First-principles data

| formula | space group | theory | result | experiment |
|---|---|---|---|---|
| PbAl2ZrO6 | P4/mmm | MACE-MPA-0 (machine-learned potential) | elastic stiffness coefficient c44 125.1 GPa; ν_VRH 0.233; longitudinal sound velocity vl (polycrystalline) 6.725 km s⁻¹; polycrystalline shear wave velocity 3.969 km s⁻¹; θD^el 596.9 K | - |
| Y2ZrC3 | P-3m1 | MACE-MPA-0 (machine-learned potential) | elastic stiffness coefficient c44 79.81 GPa; ν_VRH 0.257; longitudinal sound velocity vl (polycrystalline) 6.640 km s⁻¹; polycrystalline shear wave velocity 3.799 km s⁻¹; θD^el 506.2 K | - |
| BeCu2GeS4 | I-4 | PET-OMAD-S+D3(BJ) (machine-learned potential) | elastic stiffness coefficient c44 55.09 GPa; ν_VRH 0.312; longitudinal sound velocity vl (polycrystalline) 5.895 km s⁻¹; polycrystalline shear wave velocity 3.082 km s⁻¹; θD^el 405.1 K | - |
| Ti2MoPd | P4/mmm | EAM (force field) | elastic stiffness coefficient c44 91.90 GPa; ν_VRH 0.340; longitudinal sound velocity vl (polycrystalline) 5.599 km s⁻¹; polycrystalline shear wave velocity 2.755 km s⁻¹; θD^el 360.7 K | - |
| Ti6MgS2 | P-62m | PET-OMat-S (machine-learned potential) | elastic stiffness coefficient c44 60.08 GPa; ν_VRH 0.317; longitudinal sound velocity vl (polycrystalline) 6.422 km s⁻¹; polycrystalline shear wave velocity 3.322 km s⁻¹; θD^el 441.5 K | - |
| BeCdPb2As4 | I-4 | PET-OMAD-S (machine-learned potential) | elastic stiffness coefficient c44 28.25 GPa; ν_VRH 0.323; longitudinal sound velocity vl (polycrystalline) 3.436 km s⁻¹; polycrystalline shear wave velocity 1.755 km s⁻¹; θD^el 197.7 K | - |
| VN | I41md | r²SCAN | elastic stiffness coefficient c44 256.2 GPa; ν_VRH 0.181; longitudinal sound velocity vl (polycrystalline) 10.82 km s⁻¹; polycrystalline shear wave velocity 6.750 km s⁻¹; θD^el 1084 K | VN (Fm-3m): Poisson's ratio = 0.256 (film, VRH average of measured elastic constants); VN (NaCl type, Fm-3m): Debye temperature = 527 K (298 K, diffraction, X-ray Debye-Waller factors) |
| Na2MgH4 | I4/mmm | HSE | elastic stiffness coefficient c44 27.19 GPa; longitudinal sound velocity vl (polycrystalline) 6.720 km s⁻¹ | - |